When Co3Au3Sn2 (R3m) (at 2 GPa) is calculated with optB88-vdW, the density of states within about 0.2 eV of the Fermi energy is 0.903 states/eV per atom, the degree of spin polarisation around E$_F$ is -49.74 % and the largest atomic spin magnetic moment is 1.467 μ_B.

We ran DFT-PBE on Ni (Fm-3m) and found that its density of states within about 0.2 eV of the Fermi energy is 1.708 states/eV per atom, its mean Fermi velocity ⟨v$_F$⟩ is 2.749 10⁵ m/s, its degree of spin polarisation around E$_F$ is -79.62 %, its largest atomic spin magnetic moment is 0.606 μ_B, its Drude plasma energy ħω_p averaged over directions is 6.955 eV and its orientation-averaged ρλ product is 4.161 10⁻¹⁶ Ω m². Measurements on it find an ordered moment of 0.62 μB (for Ni, neutron scattering) and a plasma energy of 4.9 eV. Measurements on Ni (Fm-3m) find a product of resistivity and mean free path of 18.3 10⁻¹⁶ Ω m² (film, 295 K, by Fuchs' model, Fuchs-Sondheimer fit of resistivity against thickness).

When omega-titanium is calculated with DFT-r2SCAN, the density of states within about 0.2 eV of the Fermi energy is 0.795 states/eV per atom and the mean Fermi velocity ⟨v$_F$⟩ is 2.376 10⁵ m/s.

We ran DFT (LDA) on In3Ga2Sb5 (R3m) (remark: doubtful) and found that its density of states within about 0.2 eV of the Fermi energy is 0.027 states/eV per atom.

When Al$_2$B$_2$N$_3$P (P3m1, No. 156) is calculated with MS2, the density of states within about 0.2 eV of the Fermi energy is 0.214 states/eV per atom.

We ran revTPSS on ordered In$_{0.5}$Al$_{0.5}$P$_{0.5}$Sb$_{0.5}$ (Pmm2, No. 25) (P = 2 GPa) and found that its density of states within about 0.2 eV of the Fermi energy is 0.357 states/eV per atom and its mean Fermi velocity ⟨v$_F$⟩ is 9.553 10⁵ m/s.

We ran DFT (LDA) on ordered Zr$_{0.25}$Ti$_{0.75}$Si (Pm, No. 6) (biaxially strained by +1% in the (001) plane, cell otherwise fixed) and found that its density of states within about 0.2 eV of the Fermi energy is 0.303 states/eV per atom, its energy difference ΔE with respect to the unstrained lattice is 2.873 meV per atom and its average in-plane stress (σ$_{xx}$ + σ$_{yy}$)/2 (tensile > 0) is 3.751 GPa.

We ran DFT-PBEsol on AsB$_2$N (R3m, No. 160) and found that its density of states within about 0.2 eV of the Fermi energy is 0.058 states/eV per atom.

When Al$_4$BaSi$_3$ (P4/mmm, No. 123) is calculated with DFT (LDA), the density of states within about 0.2 eV of the Fermi energy is 0.395 states/eV per atom.

When Sr2TiNbO6 (P4/mmm) is calculated with DFT-PBE, the density of states within about 0.2 eV of the Fermi energy is 0.193 states/eV per atom.

When IrMoO$_5$ (Amm2, No. 38) (biaxially strained by +3.6% in the (001) plane, cell otherwise fixed) is calculated with DFT-PBEsol, the density of states within about 0.2 eV of the Fermi energy is 0.332 states/eV per atom, the energy difference ΔE with respect to the unstrained lattice is 53.91 meV per atom and the average in-plane stress (σ$_{xx}$ + σ$_{yy}$)/2 (tensile > 0) is 17.46 GPa.

We ran DFT-PBE on O$_6$RuSnSr$_2$ (I4/m, No. 87) (+4.5% [110] uniaxial strain, lateral dimensions fixed) and found that its density of states within about 0.2 eV of the Fermi energy is 0.403 states/eV per atom, its degree of spin polarisation around E$_F$ is -99.02 % and its largest atomic spin magnetic moment is 1.368 μ_B.